Simulation summary

We ran r2SCAN0 on alpha-V2O5 (Pmmn) (on the r2SCAN+rVV10 structure) and found that its computed band gap is 4.29 eV. As measured, it has an optical gap of 2.31 eV (powder, diffuse reflectance). We ran B3LYP on rutile GeO2 and found that its computed band gap is 3.65 eV. In the lab, it shows a band gap of 4.68 eV (rutile). When orthorhombic perovskite NdGaO3 is calculated with r2SCANh (remark: 4f levels left out), the computed band gap is 5.58 eV. In the lab, it shows a band gap of 3.8 eV (single crystal). We ran RPBE on NaCl-type CsH and found that its computed band gap is 2.69 eV. When it is measured, the band gap is 4.4 eV (at zero pressure). We ran evGW0 on RbSn2Br5 (I4/mcm) (cell and ions relaxed in r2SCAN+rVV10) and found that its computed band gap is 4.11 eV. Measurements on RbSn2Br5 (I4/mcm) find an optical gap of 3.2 eV (powder, optical spectroscopy). We ran DFT-HSE06 on rhombohedral perovskite CsGeBr3 and found that its computed band gap is 2.12 eV. We ran HSE06+D3 on ZrCl4 (P2/c) and found that its computed band gap is 4.84 eV. We ran SCAN on CsCl-type CsI and found that its computed band gap is 4.50 eV. In the lab, it shows a band gap of 6.37 eV. We ran BLYP on ZnTe (F-43m) and found that its computed band gap is 0.68 eV. Experimentally, it has a band gap of 2.28 eV (zincblende, 300 K). We ran DFT-HSE06 on MnBr2 (P-3m1) and found that its computed band gap is 4.73 eV. Experimentally, MnBr2 (P-3m1) has a band gap of 5.1 eV (film, 2 layers, 1.7 K, scanning tunnelling spectroscopy). We ran QSGW on Zn2MoO4(TeO3) (P21) (on the r2SCAN structure) and found that its computed band gap is 6.75 eV. When orthoferrite SmFeO3 (Pnma) is calculated with DFT-HSE06 (remark: 4f levels left out), the computed band gap is 3.62 eV. As measured, SmFeO3 (Pnma) has an optical gap of 2.06 eV. When Na2Ti2As2O (I4/mmm) is calculated with optB88-vdW, the computed band gap is 0.00 eV. When LiEuPSe4 (Ama2) is calculated with DFT-HSE06, the computed band gap is 1.75 eV. Measurements on it find an optical gap of 2.0 eV (at an unstated temperature). We ran QSGW with the vertex on CsSbS2 (P21/c) (cell and ions relaxed in r2SCAN+rVV10) and found that its computed band gap is 3.29 eV. We ran DFT-PBEsol on spinel Ge3N4 and found that its computed band gap is 2.11 eV. We ran revTPSS on Rb2CO3 (P21/c) and found that its computed band gap is 3.75 eV. When YbCl2 (Pbca) is calculated with DFT (LDA), the computed band gap is 1.21 eV. We ran LAK on β-NaFeO2-type LiInS2 and found that its computed band gap is 2.96 eV. Experimentally, it has a band gap of 3.57 eV (orthorhombic wurtzite-type (beta-NaFeO2 type), single crystal, 300 K, optical absorption edge). We ran DFT-HSE06 on alpha-P4S3 (Pnma) (remark: it relaxed far from the starting structure) and found that its computed band gap is 3.79 eV. We ran HSE06 with spin-orbit coupling on Mg2Si (Fm-3m) (on the r2SCAN structure) and found that its computed band gap is 0.55 eV. Experiment gives it a band gap of 0.77 eV (antifluorite, 0 K). When Ba2Cu3O4Cl2 (I4/mmm) is calculated with r2SCAN0, the computed band gap is 3.66 eV. When orthorhombic LaInO3 (Pnma) (on the r2SCAN structure) is calculated with an optimally tuned hybrid with spin-orbit coupling, the computed band gap is 4.80 eV. When Cs2HgSe2 (Pbam) is calculated with HSEsol, the computed band gap is 2.79 eV. When it is measured, the band gap is 2.9 eV (powder, diffuse reflectance).